Computed values

At the r2SCAN level, PbFeMoO5 (P-1) shows a largest spin moment on one atom of 3.580 μB. Measurements on TiFeO3 (R-3) find an ordered moment of 4 μB (for Fe, approximate, neutron diffraction). According to rVV10+U, LiNbO3-type TiFeO3 has a largest spin moment on one atom of 3.758 μB. In experiments on BiFeO3 (rhombohedrally distorted perovskite, R3c) at ambient pressure, the ordered moment is 4.11 μB (single crystal, for Fe). According to PBE, rhombohedral BiFeO3 (R3c) (at 4.5 GPa) has a largest spin moment on one atom of 3.666 μB. According to r2SCAN, CoNbO2F2 (C2/c) has a largest spin moment on one atom of 2.190 μB.